First-principles data

PBEsol run on tetragonal V2CN [#123], (110) face, 4.1 Å film finished: density of states N(E) averaged over approximately EF ± 0.2 eV = 1.016 states/eV per atom
PBE run on rhombohedral MgZnO2 [#166], N atom occupying an O lattice site, 1 in 14 (remark: doubtful: it includes the strain energy of another functional's geometry) finished: substitution energy E_sub = 5.14 eV
PBEsol run on Heusler Ni2MnSn, (110) face, 4.2 Å film finished: density of states N(E) averaged over approximately EF ± 0.2 eV = 0.795 states/eV per atom, spin polarisation in the vicinity of the Fermi level = -18.61 %, largest atomic spin magnetic moment = 3.577 μ_B
PET-MAD-S 1.6 (machine-learned potential) run on HfCu [Pm-3m], (110) surface, 4.5 Å film finished: E_surf = 1.85 J/m^2
rev-vdW-DF2 run on hexagonal molybdenum ditelluride, two-dimensional (2D) nanosheet, 2 layers finished: electron affinity (EA) = 3.97 eV; vs experimental value: MoTe2 (P63/mmc): electron affinity = 4.14 eV (film, 5.6 nm, UPS valence edge combined with the Tauc gap)
WC run on orthorhombic ScInN2 [#38], neutral In vacancy defect (site 2 of 3), 24-atom cell (remark: doubtful: the moment doesn't fit the electron count, so bands are partly filled on this k-mesh) finished: calculated largest spacing between adjacent energy levels near the Fermi level = 0.763 eV, calculated highest occupied to lowest unoccupied eigenvalue gap = 0.000 eV
HSE06@PBE run on monoclinic In4AlP3As2 [#8], (010) face, 6.2 Å film finished: calculated band-gap energy = 1.09 eV
LDA run on monoclinic SiGe [#8], neutral Si vacancy defect (site 3 of 5), 30-atom cell, Ge-rich (remark: doubtful: it includes the strain energy of another functional's geometry) finished: formation enthalpy = 3.13 eV
PBEsol run on cubic rhenium ditelluride [#205] (remark: doubtful) finished: ΔEf = 0.26 eV atom⁻¹
Stillinger-Weber (force field) run on rhombohedral Hg2Zn3S4Se [#160] (remark: without LO-TO splitting) finished: highest optical phonon frequency at Γ = 450 cm-1
r²SCAN run on rutile zinc fluoride, (110) face, 6.8 Å film finished: E_surf = 0.54 J/m^2
r²SCAN run on monoclinic NbWS4 [#6] (remark: doubtful: it includes the strain energy of another functional's geometry) finished: ΔEf = -1.00 eV atom⁻¹
PBE run on orthorhombic HfZrS3O [#38], F atom occupying an O lattice site, 1 in 4 finished: density of states N(E) averaged over approximately EF ± 0.4 eV = 0.130 states/eV per atom
bond-order (force field) run on cubic Cd4TeSe3 [#215] finished: V/N = 29.1 A^3/atom
LDA run on trigonal ZrSn3Se8 [#164], two-dimensional (2D) nanosheet, 2 layers finished: calculated minimum direct band gap = 0.250 eV
LDA run on VSnS4 [P2/m], sheet, 1 layer finished: density of states N(E) averaged over approximately EF ± 0.2 eV = 0.471 states/eV per atom, spin polarisation in the vicinity of the Fermi level = 44.84 %, largest atomic spin magnetic moment = 0.661 μ_B